DFT results

| crystal | space group | case | method | theoretical bandgap [eV] | observed |
|---|---|---|---|---|---|
| BeCN2 | I-4m2 | - | DFT-HSE06 | 5.0 | - |
| SrMgSi | F-43m | - | DFT-PBEsol | 0.9 | - |
| NiAl3 (nickel trialuminide) | C2/m | -1% [100] uniaxial strain | PBEsol+DMFT | 0.0 | unstrained NiAl3 (Pnma): band gap 0 eV (metallic, no gap) |
| MgZnSe2 | R3m | +3% biaxial strain parallel to (0001) | SOGGA11-X | 4.1 | - |
| Ba3Lu4O9 | R32 | -2% biaxial strain parallel to (0001) | vdW-DF-cx | 3.2 | unstrained Ba3Lu4O9 (R3): band gap 5.64 eV (powder, diffuse reflectance) |
| V2Fe | P-3m1 | at 7.5 GPa | DFT (LDA) | 0.0 | - |
| ZrNiCuAl | P63mc | - | LDA (VWN) | 0.0 | - |
| Ca2CuO3 | Immm | -2% biaxial strain in the (100) plane | optB88-vdW | 0.0 | unstrained Ca2CuO3 (Immm): band gap 1.7 eV (electron spectroscopy) |
| PtZn2In | I-4m2 | - | WC | 0.0 | - |
| rhombohedral lanthanum aluminum oxide | R-3c | +1.6% strain along [0001], no Poisson relaxation | DFT-HSE06 | 5.3 | unstrained LaAlO3 (R-3c): band gap 5.6 eV (single crystal, optical measurement) |
| GaAlSb2 | R3m | - | DFT-HSE06 | 1.0 | - |
| AgCuIn2S2Te2 | C2 | - | DFT-HSE06 | 1.0 | - |
| Bi2O2Se (bismuth oxyselenide) | I4/mmm | (110) biaxial strain, ε∥ = +3%, ε⊥ = 0 | PBEsol+D3 | 0.2 | - |
| Li2InBS4 | I-4 | - | optB86b-vdW | 2.9 | - |
| LaPdSi | P-6m2 | +2.4% [1-100] uniaxial strain | LAK | 0.0 | - |
| CaY2InO | P4/mmm | - | DFT (LDA) | 0.0 | - |
| Hf2MnN | Cmcm | - | DFT-HSE06 | 0.0 | - |
| CsLuS2 | R-3m | - | DFT-HSE06 | 3.1 | - |
| Mo2W2Se7S | Cm | - | r²SCAN+D3(BJ) | 0.9 | - |
| MgZn3Se3Te | P3m1 | (11-20) biaxial strain, ε∥ = +1%, ε⊥ = 0 | MS1 | 0.8 | - |
| BiNbO4 | Cmc21 | - | EV93 | 2.6 | BiNbO4 (phase not stated): band gap 2.6 eV |
| SrPbBr4 | C2/m | - | vdW-DF2 | 2.9 | - |
| Zr2PtPdSi2 | Pmn21 | - | DFT-PBEsol | 0.0 | - |
| Mg2Hg4Se5S | Cm | - | DFT-PBEsol | 0.3 | - |